{"compound": "MgPbGe₂N₄", "space_group": "Cm", "system": "at 10 GPa", "method": "PBE", "cell volume per atom [Å³ per atom]": 13.1}
{"compound": "Cs₆OCl₄", "space_group": "R3̄c", "method": "LDA", "remark": "doubtful", "hole effective mass (harmonic mean over directions) [m_0]": 5.123}
{"compound": "GeSi5N8", "space_group": "R-3m", "method": "HSE06@PBE", "theoretical minimum vertical band gap [eV]": 3.631}
{"compound": "TaNb5P6", "space_group": "Imm2", "system": "+2.4% biaxial strain in the (010) plane", "method": "PBE", "a-axis lattice constant [angstrom]": 3.421, "b [angstrom]": 9.849, "c lattice constant [angstrom]": 11.70, "D_calc [g/cm^3]": 7.007, "mean nearest-neighbour (NN) spacing [angstrom]": 2.560, "shortest center-to-vertex distance in the Ta coordination polyhedron [angstrom]": 2.555}
{"compound": "Zr₂PtAg", "space_group": "P4/mmm", "method": "EAM (force field)", "remark": "doubtful: it relaxed to a cell whose proportions differ from the given one's by over 8%", "lowest ω_opt(Γ) (< 0 if imaginary) [cm-1]": 91.16}
{"compound": "Nb₃V₂CN₄", "space_group": "Amm2", "system": "biaxially strained by +1.5% in the (010) plane", "method": "PBEsol", "cell volume per atom [Å³ per atom]": 10.1}
{"compound": "Al₃NiN", "space_group": "Pm3̄m", "system": "keeping the Fe₃NiN lattice", "method": "LDA", "DOS within ~0.2 eV of EF [states/eV per atom]": 0.238, "largest on-site spin moment [Bohr magnetons]": 0.000}
{"compound": "Cs₄MgAs₂Cl₁₂", "space_group": "R3̄m", "system": "biaxially strained by -0.5% in the (101̄0) plane", "method": "PBE+D3(BJ)", "theoretical Eg [eV]": 3.11}
{"compound": "V2SSeTe2", "space_group": "Cm", "method": "SevenNet-0 (machine-learned potential)", "remark": "doubtful: it includes the strain energy of another functional's geometry", "formation energy [eV per atom]": -0.55}
{"compound": "rosiaite-type calcium metaantimonate", "system": "uniaxial strain ∥ [11̄00]: +2.25%", "method": "PBEsol", "theoretical minimum vertical band gap [eV]": 2.969}
{"compound": "Lu2V3Ge4", "space_group": "P21/c", "method": "PBE", "net magnetization [μB per atom]": 0.00}
{"compound": "Co₃Ni₃Cd₂C₂", "space_group": "P4mm", "method": "PBE", "cell volume per atom [Å³ per atom]": 11.3}
{"compound": "HfSeO", "system": "free-standing 2D crystal, in-plane strain: +2%, biaxial", "method": "CHGNet 0.3.0+D3(BJ) (machine-learned potential)", "lowest ω_opt(Γ) (< 0 if imaginary) [cm-1]": 85.30}
{"compound": "Ge2STe", "space_group": "Pm", "system": "+1.6% biaxial strain in the (001) plane", "method": "HSE06", "theoretical Eg [eV]": 0.52}
{"compound": "rock-salt hafnium nitride", "space_group": "Fm3̄m", "method": "PW91", "DOS within ~0.2 eV of EF [states/eV per atom]": 0.311, "⟨vF⟩ [10⁵ m/s]": 10.71, "polycrystalline shear modulus in the Voigt-Reuss-Hill approximation [GPa]": 155.1, "aggregate Young's modulus Y (VRH) [GPa]": 391.1, "elastic modulus C11 [GPa]": 588.9, "elastic modulus C12 [GPa]": 114.4, "expt.": "shear modulus = 202 GPa (cubic), Young's modulus = 464 GPa (NaCl type), C11 = 679 GPa (rock salt), C12 = 119 GPa (rock salt)"}
{"compound": "TaWS₂Se₂", "space_group": "P6̄m2", "method": "PBE+D3(BJ)", "D_calc [g/cm^3]": 8.434, "mean nearest-neighbour (NN) spacing [angstrom]": 2.501, "a-axis lattice constant [angstrom]": 3.290, "c lattice constant [angstrom]": 12.33, "mean distance d_avg of the 6 nearest atoms from the W site [angstrom]": 2.535}
{"compound": "FeMnSSe", "space_group": "R3m", "system": "biaxially strained by -2.4% in the (101̄0) plane", "method": "PBEsol", "a-axis lattice constant [angstrom]": 3.528, "c lattice constant [angstrom]": 16.02, "D_calc [g/cm^3]": 6.563, "mean nearest-neighbour (NN) spacing [angstrom]": 2.319, "shortest center-to-vertex distance in the Mn coordination polyhedron [angstrom]": 2.369, "maximum first-shell Mn–neighbour separation r_max [angstrom]": 2.595}
{"compound": "ScYN₂", "space_group": "R3̄m", "method": "PBEsol", "lowest ω_opt(Γ) (< 0 if imaginary) [cm-1]": 123.6}
{"compound": "Sn₂Ge₃SiN₈", "space_group": "Cm", "system": "uniaxial strain ∥ [001]: +2.4%", "method": "PBEsol", "hole effective mass (harmonic mean over directions) [m_0]": 0.829, "strain energy [meV atom⁻¹]": 6.449, "σ_uniaxial (tensile > 0) [GPa]": 8.036}
{"compound": "β-tin nitride", "method": "r2SCAN", "cell volume per atom [Å³ per atom]": 16.6}
{"compound": "ZnMnTe₂", "space_group": "Cm", "method": "PBE+U", "hole effective mass (harmonic mean over directions) [m_0]": 0.306, "largest on-site spin moment [Bohr magnetons]": 4.550}
{"compound": "In2Y3Al3N8", "space_group": "Pm", "method": "PBE", "cell volume per atom [Å³ per atom]": 14.4}
{"compound": "HfTaC₂", "space_group": "R3̄m", "method": "SevenNet-0 (machine-learned potential)", "cell volume per atom [Å³ per atom]": 11.8}
{"compound": "Y3Ir2Ga2Sb2", "space_group": "C2/m", "method": "PBEsol", "cell volume per atom [Å³ per atom]": 20.4}
{"compound": "SnPt₂Se₆", "space_group": "P3̄m1", "system": "+3% axial strain along [0001] at fixed cross-section", "method": "PBE+D3(BJ)", "mean nearest-neighbour (NN) spacing [angstrom]": 2.597, "shortest center-to-vertex distance in the Pt coordination polyhedron [angstrom]": 2.529, "maximum first-shell Pt–neighbour separation r_max [angstrom]": 2.539}
{"compound": "InGa₃Se₃S", "space_group": "P3m1", "system": "at 3 GPa", "method": "HSE06@PBE", "theoretical minimum vertical band gap [eV]": 1.480}
{"compound": "LaH₂F", "space_group": "P6/mmm", "system": "uniaxial strain ∥ [112̄0]: -1%", "method": "PET-OMAD-S (machine-learned potential)", "cell volume per atom [Å³ per atom]": 17.0}
{"compound": "Zn₃Cd₄SeTe₆", "space_group": "Cm", "method": "PET-MAD-S 1.6 (machine-learned potential)", "bulk elastic modulus [GPa]": 42}
{"compound": "thallium arsenic selenide", "space_group": "R3m", "system": "at 1 GPa", "method": "MS2", "cell volume per atom [Å³ per atom]": 27.6, "expt.": "Tl3AsSe3 (R3m) at ambient pressure: volume = 28.50 Å³/atom (diffraction)"}
{"compound": "Hf₂Ta", "space_group": "P3m1", "method": "PBEsol", "formation energy [eV per atom]": 0.15}
{"compound": "Cd₅SSe₄", "space_group": "R3̄m", "method": "PBEsol", "remark": "doubtful", "DOS within ~0.2 eV of EF [states/eV per atom]": 0.174}
{"compound": "Mg₂Cu₂SiGeO₈", "space_group": "Imm2", "system": "(100) in-plane biaxial strain of +3.6%, no out-of-plane cell relaxation", "method": "MACE-MPA-0 (machine-learned potential)", "strain energy [meV atom⁻¹]": 30.34, "average in-plane stress (tensile positive) [GPa]": 12.26}